Simulation summary

formula & symmetry & case & functional & remark & result & experiment \\
\hline
AgPtMo₂ & Pmm2 & - & EAM (force field) & - & B_0 139 GPa & - \\
Zr₃WS₂Se₆ & P3m1 & on the lattice of WMo3S2Se6 & HSEsol & - & computed band-gap energy 0.0 eV & - \\
Rh₃Hf & Pm3̄m & - & PET-OMat-S (machine-learned potential) & - & formation energy from the elements -0.7 eV/atom & - \\
anti-Ruddlesden–Popper Ba₄As₂O & I4/mmm & +2.4% biaxial strain in the (100) plane & PBEsol & - & mean atomic volume 34 Å³/atom & - \\
AlGaIn₄N₆ & Cm & -2% uniaxial strain along [001] & PBE & doubtful: it includes the strain energy of another functional's geometry & total energy per atom referenced to zero strain 5.844 meV/atom & - \\
HgTe & P3₂21 & at 0.5 GPa & rev-vdW-DF2 & without LO-TO splitting & highest phonon wavenumber at q = 0 (without LO–TO splitting) 159 1/cm & HgTe (zinc blende, F-43m): highest zone-centre phonon = 116 cm⁻¹ (film, 1.5 K, resonant Raman scattering) \\
Co₇Fe₃ & Amm2 & -2% biaxial strain in the (001) plane & PBEsol & - & density of states within about 0.2 eV of the Fermi energy 1.446 states/eV per atom; maximum spin magnetic moment on a single atom 2.173 Bohr magnetons; mean biaxial stress (tension positive) -6.455 GPa & - \\
tetragonal TiPbO₃ & P4mm & +2% biaxial strain in the (001) plane, other dimensions held & PBEsol & - & hole effective mass (harmonic mean over directions) 0.523 m_e & - \\
GaInPAs & R3m & +0.75% biaxial strain in the (0001) plane & GFN1-xTB (tight binding) & - & softest optical mode frequency at q = 0 (negative if unstable) 36.76 1/cm & - \\
Ga4SnO8 & C2/m & +4.5% biaxial strain in the (100) plane, other dimensions held & PBE & - & total energy per atom referenced to zero strain 52.28 meV/atom; mean biaxial stress (tension positive) 14.29 GPa & - \\
Nb₄TiCN₄ & C2/m & +1% uniaxial strain along [100] & r2SCAN & - & mean atomic volume 11 Å³/atom & - \\
Al₂MgNiBe₂ & Pm & at 12 GPa & PBE & - & crystallographic density D_x 3.554 g cm⁻³ & - \\
CuPt-ordered Ga₂PAs & - & +1% biaxial strain in the (0001) plane & SCAN & - & mean atomic volume 22 Å³/atom & - \\
AlGaO₃ & Cm & -2% biaxial strain in the (100) plane & PBE & - & lattice parameter a 12.42 Å; length of lattice vector b 2.951 Å; lattice constant c 5.677 Å; crystallographic density D_x 4.741 g cm⁻³; average nearest-neighbor distance 1.833 Å; shortest O–neighbor distance in the first coordination shell 1.779 Å & - \\
Zn₄CdMgO₆ & Cm & - & PBEsol & without LO-TO splitting & highest phonon wavenumber at q = 0 (without LO–TO splitting) 569 1/cm & - \\
NiPdGeSi & Pm & - & SevenNet-0 (machine-learned potential) & without LO-TO splitting & highest phonon wavenumber at q = 0 (without LO–TO splitting) 341 1/cm & - \\